| Crystal | Space group | Case | Functional | Remark | Result | experimental value |
|---|---|---|---|---|---|---|
| Ag₂S | #63 | (010) surface, 3.5 Å thin film | GGA-PBEsol | - | E_surf 0.19 J m⁻² | - |
| Sn₄SSe₂Te | #6 | 2D sheet, N = 2 layers | DFT-LDA | - | calculated minimum vertical band gap 0.521 eV | - |
| Al₃Ga₂ScN₆ | #12 | - | GGA-PBE | - | mass density 5.141 g/cm³; ⟨dNN⟩ 2.052 Å; lattice parameter along the a axis 5.152 Å; unit-cell parameter b 8.943 Å; c-axis length 5.184 Å; conventional unit-cell parameter β 109.1 deg | - |
| AlInCdO₄ | #74 | - | GGA-PBEsol | - | lattice parameter along the a axis 6.016 Å; unit-cell parameter b 6.358 Å; c-axis length 8.881 Å | - |
| SnZnN₂ | #29 | (100) surface, 11.8 Å thin film | r²SCAN | - | ionization energy 5.16 eV | - |
| Cd₂SeS | #31 | (100) surface, 8.6 Å thin film | RPBE | - | ionization energy 5.76 eV | - |
| rock-salt CaO | #225 | (001) surface, 9.6 Å thin film | HSE06@PBE | - | calculated Eg 4.29 eV | bulk CaO (Fm-3m): band gap 7.0 eV |
| BiSbBr₆ | #5 | - | vdW-DF-cx | - | directionally averaged hole effective mass (harmonic mean) 2.153 m₀ | - |
| B33 ZrNi | Cmcm | (001) surface, 10.0 Å film | GGA-PBEsol | - | E_surf 2.12 J m⁻² | - |
| Al₂GaN₃ | #156 | neutral nitrogen vacancy (site 4 of 6), 48-atom supercell | GGA-PBE | - | average outward displacement of the defect's nearest neighbors -0.026 Å; maximum host-atom displacement Δr_max 0.074 Å | - |
| NaK₄Cl₅ | #71 | (010) surface, 6.2 Å thin film | GGA-PBEsol | - | EA 1.30 eV | - |
| PtAs2 | Pa-3 | - | GGA-PBEsol | - | atomic volume 17.8 Å3/atom | volume 17.70 Å³/atom (diffraction) |
| AlN | #216 | neutral nitrogen vacancy, 32-atom supercell | r²SCAN | - | average outward displacement of the defect's nearest neighbors 0.006 Å; maximum host-atom displacement Δr_max 0.011 Å | - |
| Ga4Al2P5As | Pmm2 | neutral Ga-on-P antisite (site 2 of 5), 48-atom cell | GGA-PBEsol | doubtful: the moment doesn't fit the electron count, so bands are partly filled on this k-mesh | calculated largest Eg near the Fermi energy 0.470 eV; calculated HOMO-LUMO gap 0.000 eV | - |
| GaIn₅As₂N₄ | #8 | - | GGA-PBE | - | average nearest-neighbor distance around As (CN = 4) 2.577 Å; average nearest-neighbor distance around N (CN = 4) 2.198 Å | - |
| Cr3Co3Ir2 | P-6m2 | - | GGA-PBE | doubtful: the average over energy may be far from the value at the Fermi level itself, and can even change the other way | density of states N(E) averaged over approximately EF ± 0.4 eV 1.119 states/eV per atom | - |